First-principles data

At the DFT (r2SCAN) level, La₂AuZnSi₂ (space group P6̄m2, #187) shows a lattice parameter a of 4.277 Å, a lattice constant c of 8.764 Å, a ρ of 7.132 g/cm^3, a mean nearest-neighbor separation of 2.738 Å and a mean Si–neighbor distance (3 nearest neighbors) of 2.469 Å.

At the DFT (r2SCAN) level, KBaSb (space group P6₃/mmc, #194) shows an enthalpy of formation of -1.02 eV/atom.

At the hybrid DFT (HSE06) level, NaAgCd₂In₂S₆ (space group Pc, #7) (2 + 2 superlattice) shows an enthalpy of formation of -0.74 eV/atom.

According to WC, Li₂MnCl₄ (space group Cmmm, #65) has a maximum spin magnetic moment on a single atom of 4.311 μ_B, a MAE (positive for easy axis) of -0.003 meV per atom, a uniaxial magnetocrystalline anisotropy constant Ku (positive for easy axis) of -0.025 MJ/m³ and an orbital moment of the most magnetic element of 0.006 μ_B.

According to rVV10, a sheet of PbAt2 (two layers, turned 180°, At over At) has a calculated Eg (direct) of 1.899 eV.

Experiment gives PtIn2 (Fm-3m) a volume of 21.48 Å³/atom (diffraction). According to SevenNet-l3i5 (machine-learned potential), PtIn2 (space group Fm-3m) has an atomic volume of 22.7 Å3/atom.

According to SevenNet-0 (machine-learned potential), KNaIn₂As₂ (space group Cm, #8) (1 + 1 superlattice) has an atomic volume of 30.7 Å3/atom.

At the DFT-PBEsol level, BaSrCd₂Sb₄ (space group P4mm, #99) (1 + 1 superlattice) shows an enthalpy of formation of -0.61 eV/atom.

According to HSE06+D3(BJ), HfZrTi₂Se₂Te₆ (space group Pm, #6) (2 + 2 superlattice) (remark: doubtful: it includes the strain energy of another functional's geometry) has an enthalpy of formation of -0.99 eV/atom.

According to DFT-PBEsol, CaPd₂SiP (space group I4mm, #107) has an atomic volume of 16.6 Å3/atom.

At the DFT-PBEsol level, LaYZn₂As₂O₂ (space group P2₁/m, #11) (2 + 2 superlattice) (remark: doubtful) shows a hole effective mass (harmonic mean over directions) of 0.310 m0.

According to DFT (r2SCAN), a 2D slab of Mn₂SSe₂ (two layers, turned 180°, Se over S) has a net magnetic moment μ of 1.60 Bohr magnetons per atom.

According to DFT (r2SCAN), MgYCuAs₂ (space group P3m1, #156) has an electron effective mass of 0.50 m0.

At the DFT (r2SCAN) level, Ag8InSbBi2 (space group P-4m2) (1 + 1 superlattice) shows a calculated band gap of 0.00 eV.

According to DFT (r2SCAN), V₃Cr₃Sn₂ (space group R3̄, #148) (2 + 2 superlattice) has an atomic volume of 14.1 Å3/atom.

When MnSe2 (Pa-3) is measured, the volume is 22.02 Å³/atom (diffraction). According to DFT (LDA), 1T-MnSe₂ has an atomic volume of 17.8 Å3/atom.

According to PET-OMat-S (machine-learned potential), LaPd₂SbP (space group P4/nmm, #129) has a Hill-averaged shear modulus GH of 32.93 GPa, an E_VRH of 89.31 GPa, a C11 of 146.9 GPa, a C12 of 82.51 GPa, a C13 of 78.61 GPa and a C33 of 157.3 GPa.

At the PET-OMat-S (machine-learned potential) level, ordered Zr₂Si₀.₅Ge₀.₅ (space group P4/mbm, #127) (2 + 2 superlattice) shows an incompressibility of 122 GPa.

According to hybrid DFT (HSE06), Ba2CaMgCd2Sb2As2 (space group Cm) has a lattice parameter a of 18.54 Å, a unit-cell edge length b of 4.510 Å, a lattice constant c of 7.134 Å, a ρ of 5.329 g/cm^3, a mean nearest-neighbor separation of 2.953 Å and a conventional-cell β of 90.51 degrees.

According to MACE-MPA-0+D3(BJ) (machine-learned potential), RbKH₂S₂O₆ (space group P1, #1) (1 + 1 superlattice) has an enthalpy of formation of -1.66 eV/atom.

In experiments on CdSe (P63mc), a = 6.05 Å and the density is 5.74 g/cm³ (300 K). At the hybrid DFT (HSE06) level, wurtzite CdSe (space group P6₃mc, #186) shows a lattice parameter a of 4.349 Å, a lattice constant c of 7.089 Å, a ρ of 5.474 g/cm^3, a mean nearest-neighbor separation of 2.660 Å and a mean Se–neighbor distance (4 nearest neighbors) of 2.662 Å.

At the DFT-PBEsol level, YSiGe (space group P6/mmm, #191) (4 + 4 superlattice) shows an enthalpy of formation of -0.57 eV/atom.

According to DFT (r2SCAN), ZnRuPt₃ (space group P2/c, #13) (2 + 2 superlattice) has an atomic volume of 14.7 Å3/atom.

According to DFT (r2SCAN), TaCoCu₂ (space group Pmmn, #59) has a lattice parameter a of 4.316 Å, a unit-cell edge length b of 4.922 Å, a lattice constant c of 4.741 Å, a ρ of 12.10 g/cm^3, a mean nearest-neighbor separation of 2.451 Å and a mean Co–neighbor distance (12 nearest neighbors) of 2.617 Å.

At the DFT (r2SCAN) level, WRe₄Al (space group F4̄3m, #216) shows an atomic volume of 15.7 Å3/atom.

According to DFT (r2SCAN), Pd3Cu2 (space group R-3m) has an atomic volume of 13.7 Å3/atom.

At the DFT-PBEsol level, GePbC (space group I4₁md, #109) (remark: doubtful: the cell's symmetry or starting geometry may have kept it from a lower structure) shows an electronic DOS in a window of about ±0.4 eV centered on the Fermi energy of 0.446 states/eV per atom.

According to MACE-MPA-0 (machine-learned potential), BaSrMg₂O₈ (space group C2, #5) (1 + 1 superlattice) has an atomic volume of 13.4 Å3/atom.

At the r²SCAN+SOC level, LaCuHg₂ (space group Cmcm, #63) (remark: doubtful: it includes the strain energy of another functional's geometry) shows an enthalpy of formation of -0.38 eV/atom.

At the DFT-PBEsol level, InBAl₄P₂Sb₄ (space group Pmm2, #25) (1 + 1 superlattice) shows an atomic volume of 24.8 Å3/atom.

When AlAs (F-43m) is measured, the formation enthalpy is -27.8 kcal/mol (298 K). At the hybrid DFT (HSE06) level, B8 AlAs shows an enthalpy of formation of -0.33 eV/atom.

Measurements on HgTe (F-43m) find a volume of 33.50 Å³/atom (diffraction). At the DFT (r2SCAN) level, rocksalt HgTe shows an atomic volume of 28.3 Å3/atom.